DFT results

Calculations on a Vac(Zr)^0 center in cubic ZrSc3N4 [Pm-3m] (32-atom host supercell, chemical potentials taken from the elemental phases) with SevenNet-l3i5 (machine-learned potential) yield a formation energy E_f of 4.72 eV.

Calculations on a tetragonal Zr4PtGa(100) slab [I422] (10.0-Å-thick slab) with rev-vdW-DF2 yield a work function φ of 3.47 eV.

With BEEF-vdW, we obtain for orthorhombic Zr3Co2RhCu3Si6 [F222] (remark: doubtful: it includes the strain energy of another functional's geometry) a mixing energy relative to ZrRhCuSi2 and ZrCoCuSi2 in the I-4m2 structure of 2.632 meV per atom.

Calculations on Pd substituting for Co in CoAg4Al3 [Pmm2] (1 in 4) with r2SCAN meta-GGA (remark: doubtful: it relaxed to a cell whose proportions differ from the given one's by over 8%) yield an electronic DOS in a window of about ±0.4 eV centered on the Fermi energy of 0.387 states/eV per atom.

With DFT (PBEsol), we obtain for a Fe(Pt) center in cubic YbPt3 [Pm-3m] (1 out of 24) a largest local magnetic moment (spin contribution) of 3.122 Bohr magnetons.

Calculations on a cubic NbMnCoGa(110) slab [F-43m] (4.2-Å-thick slab) with r2SCAN meta-GGA (remark: doubtful: it includes the strain energy of another functional's geometry) yield a surface energy per unit area of 1.84 J/m².

With r2SCAN+D3(BJ)-ATM, we obtain for an orthorhombic Ag2S3(100) slab [Fdd2] (12.0-Å-thick slab) a calculated electronic band gap of 1.18 eV.

With r2SCAN+rVV10, we obtain for a Li(Mg) center (site 2 of 2) in orthorhombic Mg2ZnSn5O8 [Pmm2] (1 out of 4) a lattice parameter along the a axis of 5.414 Å, a unit-cell edge length b of 5.414 Å, a lattice constant c of 8.787 Å, a mean dopant–neighbour distance over the 4 closest atoms of 2.010 Å and a relative change in volume per atom of -2.043 %.

With HSE06 hybrid DFT, we obtain for monoclinic Sr4SbAsBr2 [P21/m] an average nearest-neighbor distance around As (CN = 6) of 3.083 Å.

With mBEEF, we obtain for orthorhombic CaV2O4 [Cmcm] an electronic DOS in a window of about ±0.4 eV centered on the Fermi energy of 0.394 states/eV per atom, a spin polarization around the Fermi energy of 99.98 % and a largest local magnetic moment (spin contribution) of 1.976 Bohr magnetons. As measured, CaV2O4 (antiferromagnetic low-temperature phase, P21/c) has an ordered moment of 1.06 μB (for V, neutron powder diffraction).

Calculations on Cr substituting for Ge in chalcopyrite ZnGeAs2 [I-42d] (1 in 8) with HSEsol yield a calculated largest spacing between adjacent energy levels near the Fermi level of 0.441 eV, a calculated energy separation between the highest filled and lowest empty states of 0.441 eV, a total magnetic moment per cell of 2 Bohr magnetons and a largest local magnetic moment (spin contribution) of 3.011 Bohr magnetons. Experiment gives undoped ZnGeAs2 (I-42d) a band gap of 1.15 eV.

With HISS+SOC, we obtain for a tetragonal LaInO(100) slab [P4/nmm] (6.1-Å-thick slab) (remark: doubtful) an electronic DOS in a window of about ±0.2 eV centered on the Fermi energy of 0.350 states/eV per atom.